First-principles data

La8MgAl7O24 (space group Pm-3m)
functional: DFT (r2SCAN)
compression modulus: 201 GPa

Cd1 Hg2 Se1 Te2 (space group Cmc2_1, #36)
functional: r²SCAN+rVV10
average volume per atom: 33 Å^3/atom

As2 O6 Sr1 (space group P-31m, #162)
functional: r²SCAN+rVV10
average volume per atom: 12 Å^3/atom

Li5Ni9P7 (space group P-6)
functional: DFT (r2SCAN)
average volume per atom: 12 Å^3/atom

ThGe3 (thorium germanide) (space group Pm-3m, #221), (111) slab
functional: PET-MAD
adsorption energy of intact H2 from a machine-learned potential, with geometries optimized by the same potential: -0.35 eV

GeS2 (germanium disulfide) (space group I-42d, #122)
functional: hybrid DFT (HSE06)
magnetic moment: 0.0 μB/atom

Ta27N (tantalum nitride) (space group I4/mmm, #139), NSP calculation
functional: DFT (r2SCAN)
formation energy per atom: -0.1 eV per atom

In1 Li1 Se1 Te1 (space group Cc, #9)
functional: hybrid DFT (HSE06)
calculated direct band gap: 2.26 eV
calculated band gap including spin-orbit coupling: 2.10 eV

O6 Si2 Zr1 (space group C2/c, #15), Mg_i defect
functional: r²SCAN, against HSE06's band edges
trap depth of the deepest defect level, relative to the nearest band edge: 2.39 eV

Ba4LaO5 (barium lanthanum oxide) (space group I4, #79)
functional: r²SCAN+rVV10
average volume per atom: 20 Å^3/atom

Ca4MgN (calcium magnesium nitride) (space group Cmcm, #63)
functional: r²SCAN+rVV10
formation energy per atom: -0.5 eV per atom

Rh-In compound Rh7In3 (space group P2_1/m, #11), (10-3) slab
functional: DFT (r2SCAN)
surface formation energy: 1.6 J/m²

rock-salt tin telluride (space group Fm-3m, #225)
functional: DFT (r2SCAN)
rigidity modulus: 31 GPa
modulus of elasticity: 75 GPa
experimental value: shear modulus 19.7 GPa (ultrasonic pulse echo), Young's modulus 51.2 GPa (ultrasonic pulse echo)

ZrSnSe3 (space group Pnma)
functional: HSE06+D3
average volume per atom: 25 Å^3/atom

zinc-blende cadmium selenide
functional: the study of doping limits (r²SCAN+rVV10, against HSE06's band edges)
n-type doping limit below the conduction band minimum: -0.89 eV
p-type pinning energy relative to the VBM: -0.18 eV
lower of the n-type and p-type doping limits: -0.89 eV

Mn1 Sb2 Se4 (space group R-3m, #166)
functional: r²SCAN+rVV10
calculated band gap: 0.6 eV
experimental value: Mn1 Sb2 Se4 (C2/m): band gap 0.31 eV (powder, infrared diffuse reflectance)